Computed values

## tin tungsten oxide (SnWO5) (space group Pm), uniaxial [001] strain of -1.2%
SevenNet-l3i5 (machine-learned potential) results
energy relative to the unstrained cell: 0.602 meV/atom
uniaxial stress, positive in tension: -1.111 GPa

## cesium tin(IV) iodide double perovskite, uniaxial [111] strain of -2%
HSE06@PBE results
computed band gap: 0.9 eV

## hafnium zirconium niobium nitride (Hf2ZrNbN4) (space group P2/m), +2.4% (001) biaxial strain
SevenNet-0 (machine-learned potential) results
volume: 12 Å³ per atom

## strontium orthotellurate (space group R-3)
DFT-PBE results
computed smallest direct gap: 3.643 eV

## scandium indium aluminum nitride (Sc2In2Al3N7) (space group Cm)
DFT-PBEsol results
formation energy: -1.0 eV per atom

## gallium nitride, +3% (0001) biaxial strain
DFT-r2SCAN results
volume: 12 Å³ per atom
measured: unstrained GaN (P63mc): volume = 11.52 Å³/atom (diffraction)

## Na2MoO4 (space group Fd-3m)
DFT-PBEsol results
computed band gap: 4.4 eV
measured: optical gap = 4.57 eV (absorption edge from [F(R)hv]^2 plot, UV-Vis diffuse reflectance)

## VMoSSe3 (space group P3m1), lattice parameters set to TaMoSSe3 values
PBE+D3(BJ) results
density of states within about 0.2 eV of the Fermi level: 0.196 states/eV per atom
spin polarisation near the Fermi level: -40.08 %
largest spin moment on one atom: 0.906 μB